First-principles data

MoZn₄ [Im3̄m] by HSE (remark: doubtful; without LO-TO splitting) => highest Γ-point phonon frequency 255 1/cm
LiInS₂ (lithium indium disulfide) [P3m1] by PET-MAD-S 1.6 (machine-learned potential) (remark: without LO-TO splitting) => highest Γ-point phonon frequency 399 1/cm [measured: LiInS2 (Pna21): highest zone-centre phonon = 400 cm⁻¹ (at room temperature, by infrared reflectivity, on a single crystal)]
WMo2S2Se4 [Cm] by rVV10 (remark: without LO-TO splitting) => highest Γ-point phonon frequency 386 1/cm
CrB₂ (chromium diboride) [R3̄m], lattice parameters set to MoB₂ values by PET-OMat-S (machine-learned potential) (remark: without LO-TO splitting) => highest Γ-point phonon frequency 884 1/cm
AuAlTe2 [I-42d] by SevenNet-l3i5 (machine-learned potential) (remark: without LO-TO splitting) => highest Γ-point phonon frequency 283 1/cm
HgI2 [Cmc21], at 1 GPa by MACE-MPA-0+D3(BJ) (machine-learned potential) (remark: without LO-TO splitting) => highest Γ-point phonon frequency 171 1/cm [measured: HgI2 (red, P42/nmc) at ambient pressure: highest zone-centre phonon = 144 cm⁻¹ (single crystal, B1g mode; some weaker modes not observed, Raman)]
Sc₆YBiO₁₂ [R3̄] by GGA-PBEsol (remark: without LO-TO splitting) => highest Γ-point phonon frequency 617 1/cm
TiC (titanium(IV) carbide) [P6̄m2] by MACE-MPA-0 (machine-learned potential) (remark: without LO-TO splitting) => highest Γ-point phonon frequency 400 1/cm